DFT results

With HSE, we obtain for cubic Li3TaSe2Te2 [F-43m] (remark: doubtful: it includes the strain energy of another functional's geometry) an energy relative to the Cmm2 order of 3.086 meV/atom.
Calculations on orthorhombic GaAl2N3 [Cmc21] (sheared by +4.5% between the [010] and [100] axes) with GGA-PBEsol yield a mean distance to the nearest neighbour of 1.894 Å, a shortest distance from Ga to its first shell of neighbours of 1.945 Å and a longest distance from Ga to its first shell of neighbours of 1.960 Å.
With GGA-PBE, we obtain for TaW3 [Fm-3m] (remark: without LO-TO splitting) a highest zone-center phonon of 199 cm-1.
Calculations on CrSi2-type WAl2 [P6222] with SevenNet-0 (machine-learned potential) (remark: doubtful: the cell is unstable against strain in DFT) yield an elastic constant C44 of 11.03 GPa, a Poisson's ratio (Hill average) of 0.418, a longitudinal speed of sound in a polycrystal of 4.679 km/s, a transverse speed of sound in a polycrystal of 1.759 km/s and an elastic Debye temperature of 238.4 K.
With PBE+D3(BJ), we obtain for trigonal CdHgS2 [P3m1] (remark: without LO-TO splitting) a highest zone-center phonon of 286 cm-1.
With LDA, we obtain for Al5P2As2Sb [Imm2] (remark: doubtful) a hole mass (harmonic mean over directions) of 0.397 m_e.
Experimentally, ZrC (Fm-3m) at ambient pressure has a zone-centre TO phonon of 13 THz (zone-centre optical mode, TO and LO not distinguished). Calculations on rock-salt ZrC [Fm-3m] (at 5 GPa) with GGA-PBEsol (remark: without LO-TO splitting) yield a highest zone-center phonon of 460 cm-1.
Experiment gives InP (F-43m) a band gap of 1.3 eV (p-type). With GW (G0W0@PBE), we obtain for zincblende indium(III) phosphide [F-43m] a calculated band gap of 1.29 eV.
With GGA-PBE, we obtain for monoclinic Ga4P3Sb [Cm] a volume of 23.3 Å³/atom.
Measurements on unstrained SnTe (Fm-3m) find a bulk modulus of 37.8 GPa (isotropic average of measured elastic constants). With PET-OMat-S (machine-learned potential), we obtain for rhombohedral SnTe (tin monotelluride) [R-3m] (with the lattice vectors of GeTe) a bulk modulus of 70 GPa.
With r²SCAN, we obtain for tetragonal AlAsO4 (aluminium arsenate) [I-4] a calculated band gap of 4.99 eV.
With GGA-PBEsol, we obtain for orthorhombic Mn2CuAl [Pmmm] (sheared by +1.5% between the [010] and [100] axes) a density of states within about 0.2 eV of the Fermi level of 0.804 states/eV per atom, a mean Fermi velocity of 3.141 10⁵ m/s, a spin polarisation near the Fermi level of -35.96 %, a largest spin moment on one atom of 2.627 μB and an energy relative to the unstrained cell of 1.113 meV/atom.
Calculations on tetragonal BaPbHf2O6 [P4/mmm] with SCAN yield an electron effective mass of 0.84 m_e.
Measurements on Si3N4 (Fd-3m) find a formation enthalpy of -776 kJ/mol (powder, oxide melt drop solution calorimetry). Calculations on cubic trisilicon tetranitride with PBE+D4 (remark: doubtful: it includes the strain energy of another functional's geometry) yield a formation energy of -1.16 eV/atom.
When Hg2TeO3 (Pma2) is measured, a = 10.576, b = 5.958, c = 3.749 Å (diffraction, on the paper's own axes) and the density is 8.12 g/cm³ (magnolite, X-ray). With rVV10, we obtain for Hg2TeO3 [Pma2] a lattice constant a of 11.52 Å, a lattice constant b of 5.904 Å, a lattice constant c of 3.592 Å, a density of 7.840 g/cm³ and a mean distance to the nearest neighbour of 2.030 Å.
Calculations on rhombohedral RhPt [R-3m] with GGA-PBE yield a density of states within about 0.2 eV of the Fermi level of 1.773 states/eV per atom and a mean Fermi velocity of 4.083 10⁵ m/s.
Calculations on tetragonal ZrTiPd2Sn2 [P-4m2] (under an applied pressure of 6 GPa) with GGA-PBE (remark: without LO-TO splitting) yield a highest zone-center phonon of 233 cm-1.
Experimentally, ZnTe (zinc blende, F-43m) has a highest zone-centre phonon of 177 cm⁻¹ (single crystal, 300 K, off-resonance Raman). Calculations on hexagonal zinc telluride [P63mc] with RPBE+U (remark: without LO-TO splitting) yield a highest zone-center phonon of 161 cm-1.
Calculations on rhombohedral ScGaZnO4 [R3m] (-3% uniaxial strain parallel to [11-20]) with GGA-PBE yield a mean transverse strain of 0.977 %.
Experiment gives unstrained MgTe (β, wurtzite, P63mc) a static permittivity of 6.1. Calculations on wurtzite magnesium telluride ((0001) biaxial strain, ε = -1.2%) with GGA-PBEsol yield a static dielectric constant of 7.8.
In experiments on PtAs2 (Pa-3), the density is 10.58 g/cm³ (pyrite) and a = 5.967 Å (pyrite type, X-ray diffraction). Calculations on sperrylite (platinum diarsenide) with r²SCAN yield a density of 10.56 g/cm³, a mean distance to the nearest neighbour of 2.447 Å, a lattice constant a of 6.009 Å and a mean distance from the As site to its 4 nearest neighbours of 2.486 Å.
As measured, unstrained La2O3 (Ia-3) has a volume of 18.62 Å³/atom (diffraction). Calculations on La2O3 [P6/mmm] (+2% biaxial strain in the (0001) plane) with GGA-PBEsol yield a volume of 23.1 Å³/atom.
Calculations on monoclinic LaAlTa2O8 [C2] ((100) biaxial strain, ε = +2%) with GGA-PBE yield an electron effective mass of 1.14 m_e.
Calculations on norsethite BaMgC2O6 [R-3c] (under an applied pressure of 8 GPa) with GGA-PBEsol yield a calculated smallest direct gap of 4.270 eV.